Computed values

Cu$_3$AuPd (space group No. 15) ([010]–[100] shear strain: +3%) was studied in PBEsol, where its average DOS within approximately ±0.2 eV of the Fermi level equals 0.311 states/eV per atom, its strain energy per atom equals 2.729 meV per atom and its shearing stress equals 2.198 GPa.

Within r2SCAN-L, AgScSiSe4 (space group I-4) is found to have a harmonic average of the effective mass of holes over crystal directions of 1.829 m0.

In3GaP2Sb2 (space group Cm) was studied in r2SCAN, where its formation enthalpy equals -0.26 eV atom⁻¹.

Within HSE06, MoLa$_2$O$_6$ (space group No. 68) is found to have a calculated direct gap E$_g$,dir of 4.075 eV. Experimentally, MoLa2O6 (I-42m) has a band gap of 3.65 eV (powder, absorption edge from reflection spectrum).

Co$_6$RhRu (space group No. 25) was studied in PET-OMat-S (machine-learned potential), where its volume equals 11.8 Å³/atom.

Pd$_6$Ta$_7$ (space group No. 166) was studied in PBEsol, where its elastic constant C$_{33}$ equals 395.8 GPa, its elastic constant C$_{44}$ equals 74.46 GPa, its Poisson's ratio (Voigt–Reuss–Hill average) equals 0.312, its longitudinal sound speed in the polycrystalline material equals 4.951 km/s, its polycrystalline transverse sound velocity equals 2.586 km/s and its Debye temperature Θ$_D$ from the average sound velocity equals 340.4 K.

Within HSE06, monoclinic Ag$_2$CO$_3$ (+2% [001] uniaxial strain, lateral dimensions fixed) is found to have a calculated energy gap of 2.13 eV. Experiment gives unstrained Ag2CO3 (monoclinic, P21/m) a band gap of 2.36 eV (powder, UV-vis diffuse reflectance).

CoIr$_3$Ru$_2$ (space group No. 38) was studied in SevenNet-0 (machine-learned potential), where its lowest ω$_{opt}$(Γ) (< 0 if imaginary) equals 38.75 cm^-1.

Within HSE06+D3(BJ), PtS$_2$Cl$_6$ (space group No. 2) (4 GPa) is found to have an average electron effective mass of 0.67 m0.

CdSn4Se5 (space group I4/m) (+0.75% biaxial strain in the (001) plane) was studied in rMS-RPBEl (remark: doubtful: the cells may differ in a second way, such as a distortion that only some of them made, so their differences needn't come from the stated change), where its volume equals 27.2 Å³/atom.

Mo4Ag (space group I4/m) was studied in PET-OMat-S (machine-learned potential), where its formation enthalpy equals 0.34 eV atom⁻¹.

Within PBEsol, Ga$_3$Al$_3$S$_6$TeSe$_2$ (space group No. 8) is found to have a volume of 23.1 Å³/atom.